## HfSiO4 (F222)
DFT (PBE) results
cell volume per atom: 18.9 Å3/atom
expt.: HfSiO4 (I41/amd): volume = 10.73 Å³/atom (diffraction)

## GeTi3O8 (Pmmm), on the lattice of HfTi3O8
DFT (PBEsol) results
me*: 0.48 m₀

## NbBiLi2O6 (Amm2), +3% strain applied along the [010] axis
LAK results
harmonic mean of the directional hole effective masses: 3.043 m₀

## InSc6YN8 (C2/m)
SevenNet-0 (machine-learned potential) results
formation energy from the elements: -1.64 eV per atom

## chalcopyrite GaCuSe2 (I-42d), (001) biaxial strain, ε = +3%
WC results
computed band-gap energy: 0.00 eV
expt.: unstrained GaCuSe2 (chalcopyrite, I-42d): band gap = 1.68 eV

## TiPbO3 (Pm-3m), constrained to the PbSnO3 lattice
r2SCAN meta-GGA results
remark: without LO-TO splitting
ω_max(Γ): 411 cm⁻¹
expt.: unstrained TiPbO3 (tetragonal, P4mm): highest zone-centre phonon = 794 cm⁻¹ (single crystal, A1(LO3) mode, Raman)

## Bi3SbTe6, two-dimensional crystal, uniaxial strain εxx = +1%, x ∥ shortest lattice vector
HSE06@PBE results
computed band-gap energy: 1.21 eV

## Ga2AlBP4 (Pm)
DFT (PBE) results
cell volume per atom: 18.3 Å3/atom

## Cd3Y2Pb3 (P-6m2)
PW91 results
formation energy from the elements: -0.09 eV per atom

## VNbC2 (R-3m)
MACE-MPA-0 (machine-learned potential) results
cell volume per atom: 10.3 Å3/atom

## LiInO (P4/mmm)
MACE-MPA-0 (machine-learned potential) results
remark: without LO-TO splitting
ω_max(Γ): 362 cm⁻¹

## V3In3Ni2O14 (P31m)
PBE+U results
cell volume per atom: 14.7 Å3/atom